BaCO3 [Imm2] was studied in vdW-DF-C09, where its calculated bandgap equals 4.40 eV.
monoclinic AgKO4Zn3 [Cm] (+2.4% (010) biaxial strain, out-of-plane dimension fixed) was studied in DFT (PBEsol), where its calculated bandgap equals 0.20 eV.
Within DFT (PBEsol), hexagonal Al2NiSi [P6_3/mmc] (lattice fixed to that of Mg2NiSi) is found to have a calculated bandgap of 0.00 eV.
Ru3ZnGe2 [P4/mmm] was studied in vdW-DF-cx, where its calculated bandgap equals 0.00 eV.
tetragonal Ga2N5Sc2Y [I4/mmm] was studied in HSE06 hybrid DFT, where its calculated bandgap equals 1.28 eV.
rock-salt InAs [Fm-3m] (-3% uniaxial strain along [110]) was studied in r²SCAN+D3(BJ), where its calculated bandgap equals 0.00 eV. Experiment gives unstrained InAs (cubic, F-43m) a band gap of 0.36 eV (300 K).
Nb2CSi [P63/mmc] was studied in HSE12, where its calculated bandgap equals 0.00 eV.
Sr2PtGe [Amm2] was studied in HSE06 hybrid DFT, where its calculated bandgap equals 0.00 eV.
tetragonal ordered Cd0.75Hg0.25Pt [I4/mmm] was studied in HSE06 hybrid DFT, where its calculated bandgap equals 0.00 eV.
tetragonal PbS2 [I4/mcm] was studied in r2SCAN meta-GGA, where its calculated bandgap equals 0.30 eV.
Cs6Te2SeS [P3] was studied in HSE06 hybrid DFT, where its calculated bandgap equals 2.53 eV.
BaSrCdP2 [Cmc21] (on the lattice of BaSrZnP2) was studied in PBE0, where its calculated bandgap equals 2.29 eV.
orthorhombic ordered In0.25Ga0.75N [Pmm2] (under 8 GPa) was studied in HSE06 hybrid DFT, where its calculated bandgap equals 2.28 eV. As measured, In0.25Ga0.75N (alloy, P63mc) has a band gap of 2.55 eV (film, 105 nm, 295 K, optical transmission).
Within r²SCAN+rVV10, monoclinic ordered Sr0.5Ca0.5GeSe2 [P2/m] ((001) biaxial strain, ε = -2.4%) is found to have a calculated bandgap of 1.71 eV.
Within HSEsol, hexagonal PtZnZr [P-62m] is found to have a calculated bandgap of 0.00 eV.
tetragonal ordered Al0.5In0.5O [I4mm] (-2% uniaxial deformation along [110]) was studied in DD-r²SCANH, where its calculated bandgap equals 4.17 eV.